Simulation summary

Crystal & Symmetry & System & Method & Remark & Result & expt. \\
\hline
monoclinic Ni₂Pd₂CoMn & P2/m, No. 10 & - & DFT (PBEsol) & - & electronic density of states near the Fermi level (within about 0.2 eV) 1.111 states/eV per atom; degree of spin polarisation around EF -26.72 %; modulus of rigidity (Hill average) 71.86 GPa; Young's modulus E in the Hill approximation 190.9 GPa; maximum spin magnetic moment on a single atom 3.226 μB; Poisson's ratio (Hill) 0.328 & - \\
cubic Cu₄Sb₆N₁₂O & I4̄3m, No. 217 & - & DFT (r2SCAN) & - & ρ_calc 5.489 g cm⁻³; average nearest-neighbor distance 2.006 Å; cell parameter a 8.910 Å; average of the 4 shortest interatomic distances from the Sb site 1.997 Å & - \\
tetragonal NiUP₂ & P4/nmm, No. 129 & +1.5% equibiaxial strain in (001) & DFT (LDA) & - & net magnetic moment μ 0.22 Bohr magnetons per atom & - \\
AlInTa2O8 & Cm & - & N12 & doubtful: it includes the strain energy of another functional's geometry & formation energy from the elements -2.57 eV per atom & - \\
tetragonal WMnB & P4/mbm, No. 127 & - & DFT (PBEsol) & - & ρ_calc 13.21 g cm⁻³; average nearest-neighbor distance 2.112 Å; cell parameter a 5.299 Å; c-axis lattice parameter 4.468 Å; average of the 15 shortest interatomic distances from the Mn site 2.594 Å & - \\
tetragonal Pt₃CoFe₄ & P4/mmm, No. 123 & lattice fixed to that of Fe₄CoNi₃ & DFT (r2SCAN) & - & net magnetic moment μ 1.72 Bohr magnetons per atom & - \\
tetragonal FeLuC₂ & P4/nmm, No. 129 & - & AM05 & doubtful: it includes the strain energy of another functional's geometry & formation energy from the elements -0.24 eV per atom & - \\
Pd7Ag & Fm-3m & - & GFN1-xTB (tight binding) & - & longitudinal acoustic velocity (polycrystalline average) 3.896 km s⁻¹; polycrystalline transverse sound velocity 1.211 km s⁻¹; θD^el 162.2 K & - \\
tetragonal MnRu & P4/mmm, No. 123 & - & DFT (PBEsol) & - & calculated band gap Eg 0.00 eV & - \\
orthorhombic SnHgCu₂Te₄ & Aem2, No. 39 & - & DFT (LDA) & doubtful: it includes the strain energy of another functional's geometry & energy relative to the ordered I4̄2m structure 8.725 meV atom⁻¹ & - \\
chalcopyrite CdSnAs2 & I-42d & - & sX-LDA & - & calculated direct band gap 0.156 eV & band gap 0.26 eV \\
rhombohedral Mo₃V₄ & R3̄m, No. 166 & - & AM05 & - & electronic density of states near the Fermi level (within about 0.2 eV) 0.911 states/eV per atom & - \\
Zr2FeN & P63/mmc & - & HSE12s & - & maximum spin magnetic moment on a single atom 2.655 μB & - \\
trigonal TaZrHfS₆ & P3m1, No. 156 & lattice fixed to that of HfZrTaSe₆ & rev-vdW-DF2 & - & electronic density of states near the Fermi level (within about 0.2 eV) 0.323 states/eV per atom & - \\
TiAu2Zn & P4/mmm & on the lattice of TiAu2Al & DFT (r2SCAN) & - & average nearest-neighbor distance 2.762 Å; average of the 12 shortest interatomic distances from the Zn site 2.850 Å & - \\
tetragonal AlPt₂Ti & P4/mmm, No. 123 & under biaxial strain of -3% in the (001) plane, other dimensions fixed & DFT (r2SCAN) & - & minimum optical phonon frequency ω_min at the Γ point (imaginary modes negative) 90.01 1/cm & - \\
tetragonal La₂ErO₄Cl & P4/mmm, No. 123 & - & SOGGA & not the ground state & average volume per atom 17.4 Å³ per atom & - \\
NpP & Fm-3m & - & DFT (r2SCAN) & - & electronic density of states near the Fermi level (within about 0.2 eV) 1.213 states/eV per atom; mean Fermi velocity ⟨vF⟩ 1.488 10⁵ m/s; degree of spin polarisation around EF 80.95 %; maximum spin magnetic moment on a single atom 3.409 μB & ordered moment 2.2 μB (for Np) \\
tetragonal MnLaSiN & P4/nmm, No. 129 & alternating spin-up and spin-down (110) planes & hybrid DFT (HSE06) & - & net magnetic moment μ 0.00 Bohr magnetons per atom & - \\
monoclinic V₂Zr₂S₇Se & Cm, No. 8 & lattice fixed to that of Zr₂Sn₂S₇Se & DFT (PBEsol) & - & net magnetic moment μ 0.17 Bohr magnetons per atom & - \\
Si3Ge5 & R3m & -1.5% biaxial strain in the (0001) plane & DFT (r2SCAN) & - & average volume per atom 21.2 Å³ per atom & - \\
tetragonal CrRaS₂ & P4/nmm, No. 129 & - & DFT (r2SCAN) & - & bulk modulus 55 GPa & - \\
monoclinic NiPd₂PtGe₄ & Pm, No. 6 & +4.5% axial strain in the [001] direction & WC & - & average volume per atom 15.7 Å³ per atom & - \\
tetragonal LuYSb & P4/nmm, No. 129 & - & PET-MAD-S 1.6 (machine-learned potential) & without LO-TO splitting & top zone-centre optical mode 144 1/cm & - \\
double perovskite Ba₂LiO₆I & - & - & DFT (PBEsol) & - & bulk modulus 87 GPa & - \\
chalcopyrite copper gallium sulfide & I4̄2d, No. 122 & -3% axial strain in the [110] direction & DFT (r2SCAN) & - & calculated direct band gap 1.319 eV & unstrained CuGaS2 (chalcopyrite, I-42d): band gap 2.43 eV (direct) \\
tetragonal GeBi₂Se₄ & I4̄m2, No. 119 & - & DFT (LDA) & - & calculated band gap Eg 0.00 eV & - \\
orthorhombic Tl₂WMoO₈ & Cmmm, No. 65 & - & rMS-RPBEl & - & electronic density of states near the Fermi level (within about 0.4 eV) 0.296 states/eV per atom & - \\
tetragonal GaRh₆Hf & P4/mmm, No. 123 & - & hybrid DFT (HSE06) & - & calculated band gap Eg 0.00 eV & - \\
SrZnGa2 & Cmcm & - & vdW-DF-C09 & doubtful: it includes the strain energy of another functional's geometry & formation energy from the elements -0.41 eV per atom & - \\
TaNi7 & Fm-3m & - & mBEEF & - & net magnetic moment μ 0.30 Bohr magnetons per atom & - \\
cubic Pd₇Rh & Fm3̄m, No. 225 & - & SG4 & - & electronic density of states near the Fermi level (within about 0.2 eV) 1.938 states/eV per atom; modulus of rigidity (Hill average) 68.44 GPa; Young's modulus E in the Hill approximation 185.7 GPa; second-order elastic constant C11 270.2 GPa; second-order elastic constant C12 189.4 GPa; second-order elastic constant C44 97.42 GPa & - \\